DFT results

tetragonal Ti2Pt9In (P4/mmm), vanadium incorporated on the titanium sublattice, 1/4 substitution
functional: PET-OMat-S (machine-learned potential)
substitutional energy: 1.79 eV

CaMnRuSi2 (I-4m2)
functional: PET-OMat-S (machine-learned potential)
mean atomic volume: 16.7 Å³ per atom

La2PdPtPAsO2 (Pmm2)
functional: hybrid DFT (HSE06)
calculated bandgap: 0.00 eV

orthorhombic MoCoNi2 (Cmcm), (001) slab, 6.2 Å slab
functional: DFT (r2SCAN)
N(E) within ~0.2 eV of E_F: 0.795 states/eV per atom

Cs2Sr2PAs (P4mm), neutral Cs vacancy (next to 1 P), 24-atom cell
functional: r2SCAN+rVV10
net spin magnetic moment per cell: 0.925 Bohr magnetons
largest local magnetic moment (spin contribution): 0.064 Bohr magnetons

YPt2In, (010)-oriented film, ~9 Å thick, indexed on the ordered crystal's axes, outermost In replaced by Al
functional: HISS
N(E) within ~0.2 eV of E_F: 0.389 states/eV per atom

BaAgBi (P4/nmm)
functional: SevenNet-0 (machine-learned potential)
mean atomic volume: 34.0 Å³ per atom
measured: BaAgBi (P63/mmc): volume 32.39 Å³/atom (diffraction)

monoclinic Ti8ZnSb2 (C2/m)
functional: r2SCAN+rVV10
calculated bandgap: 0.00 eV

monoclinic Ta2SnO6 (C2/c), silicon incorporated on the tin sublattice (Si_Sn), 1/4 substitution
functional: DFT (PBEsol)
remark: doubtful: the cell isn't fully relaxed
calculated largest E_g near the Fermi energy: 1.182 eV
calculated occupied-unoccupied gap: 1.182 eV

Ga2Sn2Bi (P4/mbm), (100) surface, 4.3 Å film
functional: hybrid DFT (HSE06)
E_vac − E_F: 4.29 eV

MgMoO4 (C2/c), sheet, 1 layer
functional: r2SCAN+D3(BJ)-ATM
calculated smallest valence-to-conduction band gap at the same k-point: 3.702 eV
measured: MgMoO4 (C2/m): optical gap 4.97 eV (the energy at which the edge's Urbach tails converge, from 100 to 500 K, by optical absorption, on a single crystal)

rhombohedral Zr2InC (R-3m), silver incorporated on the indium sublattice (Ag_In), 1/7 substitution
functional: MS1
remark: doubtful: it includes the strain energy of another functional's geometry
substitutional energy: 0.95 eV

tetragonal Ti2RuNi2Al5 (P4/mmm)
functional: hybrid DFT (HSE06)
N(E) within ~0.4 eV of E_F: 0.405 states/eV per atom

monoclinic ordered ZrS1.25Se0.25Te0.5 (Pm), bromine incorporated on the sulfur sublattice (Br_S) (site 5 of 5), 1/15 substitution
functional: r2SCAN+D3(BJ)
substitutional energy: 0.19 eV

monoclinic Ca3Cu2Al7 (C2/m)
functional: DFT (PBEsol)
lattice constant a: 9.590 Å
length of lattice vector b: 5.536 Å
unit-cell parameter c: 9.081 Å

squaric acid (C2HO2), bromine incorporated on the oxygen sublattice (Br_O) (site 4 of 4), 1/16 substitution
functional: HSE06+D3(BJ)
calculated largest E_g near the Fermi energy: 2.185 eV
calculated occupied-unoccupied gap: 1.908 eV
net spin magnetic moment per cell: 1 Bohr magnetons
largest local magnetic moment (spin contribution): 0.293 Bohr magnetons